Calculated properties

hcp platinum (#194) was studied in r2SCAN meta-GGA, where its density of states N(E) averaged over approximately EF ± 0.2 eV equals 1.733 states/eV per atom and its E − E_fcc equals 57.90 meV atom⁻¹. Within GLLB-SC, SiO2 (P6422) (+4.5% uniaxial strain along [1-100]) is found to have an electron effective mass m* of 0.56 m_e. Experimentally, SiO2 (amorphous) has an electron mass of 0.5 m_e (film, tunnelling effective mass, thermally grown thin oxide, Fowler-Nordheim tunnelling). Within vdW-DF, RuIr (R-3m) (+3.6% shear strain between [0001] and [1-100]) is found to have a density of states N(E) averaged over approximately EF ± 0.2 eV of 1.027 states/eV per atom, a Fermi velocity averaged over the Fermi surface of 6.445 10⁵ m/s, an elastic strain energy of 10.29 meV atom⁻¹ and a shearing stress of 6.198 GPa. Within PBE+D3, Na5AgF6 (#10) (under uniaxial strain of +2.4% in the [100] direction, other dimensions fixed) (remark: doubtful) is found to have a hole effective mass mh* harmonically averaged over directions of 9.335 m_e. Within DFT-LDA, NbW2MoSe8 (#156) (at 4 gigapascals) is found to have a density of states N(E) averaged over approximately EF ± 0.4 eV of 0.220 states/eV per atom. TiCu2Al (P4/mmm) was studied in r2SCAN meta-GGA, where its elastic tensor component C13 equals 130.8 GPa, its elastic tensor component C33 equals 149.9 GPa, its elastic tensor component C44 equals 94.97 GPa, its Poisson's ratio (Hill) equals 0.328, its longitudinal wave velocity of the polycrystalline aggregate equals 5.881 km s⁻¹ and its shear sound speed (polycrystalline) equals 2.973 km s⁻¹. Hf2SnGeO8 (#71) (-0.8% (001) biaxial strain) was studied in MACE-MPA-0 (machine-learned potential), where its V/N equals 11.8 Å^3/atom. h-BN-type magnesia (at 16 gigapascals) was studied in PBE0@PBE, where its calculated lowest direct bandgap equals 6.293 eV. As measured, MgO (Fm-3m) at ambient pressure has a band gap of 7.8 eV.